Crystal & Space group & Case & lab value & Functional & Remark & Result \\
\hline
monoclinic W$_{3}$AlMo$_{2}$N$_{6}$ & Cm & - & - & AM05 & doubtful: it includes the strain energy of another functional's geometry & energy of mixing from WMoN2 and WAlN2 in the Cm structure -2.085 meV/atom \\
MoO$_{3}$-II & - & ultrathin sheet, 1 monolayer & - & rev-vdW-DF2 & - & energy of formation -2.05 eV/atom \\
monoclinic HfZr$_{3}$Se$_{7}$S & C2 & - & - & DFT (r2SCAN) & - & energy of mixing from HfZr3S8 and HfZr3Se8 in the C222 structure -3.054 meV/atom \\
sphalerite-type ZnTe & - & - & volume = 28.08 Å³/atom (diffraction) & bond-order (force field) & - & volume 27.4 Å³/atom \\
trigonal Tl$_{2}$Ga$_{2}$Se$_{3}$Te & P3m1 & Hg replacing Tl (HgTl) (next to 3 Se and 1 Tl), sublattice concentration 1/8 & - & PBE+D3(BJ) & doubtful & net spin moment of the cell 0.480 μB; largest spin moment on one atom 0.059 μB \\
cubic Sn$_{3}$SiGe$_{4}$ & P$\bar{4}$3m & Sb replacing Sn (SbSn), sublattice concentration 1/12 & - & DFT-PBE & - & substitution energy 0.52 eV \\
cubic LiLu$_{2}$Pt & Fm$\bar{3}$m & - & - & DFT-PBEsol & - & density of states within about 0.2 eV of the Fermi level 0.702 states/eV per atom; mean Fermi velocity 3.177 10⁵ m/s \\
Ga$_{2}$SeS & - & ultrathin sheet & - & PBE+D3 & doubtful & electron affinity 3.72 eV \\
PdSeS & Pca21 & (100) surface, 5.8 Å film & - & DFT-PBEsol & - & electron affinity 4.66 eV \\
LiSbSe2 & Cm & (010) surface, 11.2 Å film & - & DFT-PBE & - & theoretical band gap 0.21 eV \\
rhombohedral KYS$_{2}$(11$\bar{2}$0) & R$\bar{3}$m & d$_{slab}$ = 4.1 Å & - & DFT-PBE & - & electron affinity 2.30 eV \\
tetragonal VTaC$_{2}$(110) & P4/mmm & d$_{slab}$ = 6.5 Å & - & DFT-PBEsol & - & mean distance to the nearest neighbour 2.082 Å; distance between the film's outermost nuclei 4.462 Å; shortest distance between two atoms 1.965 Å \\
orthorhombic Si$_{2}$GeO$_{6}$ & C222 & - & - & mBJ & - & theoretical band gap 7.25 eV \\
zinc blende GaAs(110) & F$\bar{4}$3m & d$_{slab}$ = 12.2 Å & electron affinity = 4.05 eV (single crystal, (110) face, cleaved surface) & DFT (r2SCAN) & - & electron affinity 3.94 eV \\
trigonal B$_{6}$AsP$_{2}$Sb$_{3}$ & P31m & - & - & hybrid DFT (HSE06) & - & theoretical band gap 0.90 eV \\
α-TeO$_{2}$(001) & - & d$_{slab}$ = 7.4 Å & - & DFT-PBEsol & - & electron affinity 2.90 eV \\
InSe & - & ultrathin sheet & - & DFT-PBE & - & electron affinity 4.24 eV \\
rhombohedral ScInO$_{3}$ & R32 & - & - & SevenNet-l3i5 (machine-learned potential) & - & shear modulus (Hill average) 64.43 GPa; Young's modulus (Hill average) 170.8 GPa; elastic constant C11 268.3 GPa; elastic constant C12 141.3 GPa; elastic constant C13 111.7 GPa; elastic constant C33 218.8 GPa \\
alpha-GeSe & Pnma & sheet, 2 layers & - & rVV10 & - & hole mass (harmonic mean over directions) 0.276 m_e \\
orthorhombic YInAl$_{2}$O$_{6}$ & Imm2 & - & - & DFT (r2SCAN) & doubtful: it includes the strain energy of another functional's geometry & energy of mixing from YAlO3 and InAlO3 in the Imma structure 12.55 meV/atom \\
monoclinic IrPtSi$_{2}$ & P2$_{1}$/m & neutral C interstitial (C$_\text{i}$), 32-atom supercell, elemental reference states & - & rev-vdW-DF2 & doubtful: it includes the strain energy of another functional's geometry & defect formation energy 3.65 eV \\
2H-SnS$_{2}$ & P$\bar{3}$m1 & ultrathin sheet, N = 2 layers & bulk SnS2 (CdI2 type (C6), P-3m1): smallest direct gap = 2.88 eV (direct transition, optical absorption) & DFT (LDA) & - & theoretical smallest direct gap 1.562 eV \\
orthorhombic In$_{2}$AlAs$_{2}$Sb(100) & Imm2 & d$_{slab}$ = 8.7 Å & - & PET-OMAD-S+D3(BJ) (machine-learned potential) & - & surface energy 0.76 J/m2 \\
tetragonal Sc$_{3}$Ga$_{2}$N$_{5}$ & I4/mmm & - & - & DFT-PBE & - & mean electron mass 0.27 m_e \\
tetragonal Ru$_{2}$Al$_{3}$ & I4/mmm & - & - & DFT-PBE & - & volume 13.9 Å³/atom \\
cubic Nb$_{3}$W$_{5}$ & Im$\bar{3}$m & - & - & DFT (r2SCAN) & - & volume 16.6 Å³/atom \\
tetragonal SrCuNiAs$_{2}$ & I$\bar{4}$m2 & Bi replacing As (BiAs), sublattice concentration 1/10 & - & DFT-PBE & - & density of states within about 0.4 eV of the Fermi level 0.498 states/eV per atom \\
rhombohedral MnBi$_{2}$Se$_{2}$Te$_{2}$ & R$\bar{3}$m & - & - & DFT (LDA) & without LO-TO splitting & top optical phonon 175 cm-1 \\
orthorhombic Mg$_{14}$MoGa & Amm2 & neutral H interstitial (H$_\text{i}$), 32-atom supercell, elemental reference states & - & DFT (r2SCAN) & doubtful: it includes the strain energy of another functional's geometry & defect formation energy -0.38 eV \\
trigonal TaNbCN & P3m1 & O replacing N (ON), doped with 11.1% oxygen & - & DFT (r2SCAN) & - & lattice constant a 2.997 Å; lattice constant c 5.745 Å; mean distance from the doped site to its 6 nearest neighbours 2.290 Å; change in volume per atom 0.081 % \\
Pb5SeTe4 & R-3m & (11-20) surface, 4.5 Å film & - & DFT-PBE & - & ionization energy 4.58 eV \\
tetragonal BaAl$_{4}$ & I4/mmm & - & a = 4.54, c = 11.16 Å (body-centred tetragonal) & DFT-PBEsol & - & lattice constant a 4.527 Å; lattice constant c 11.24 Å \\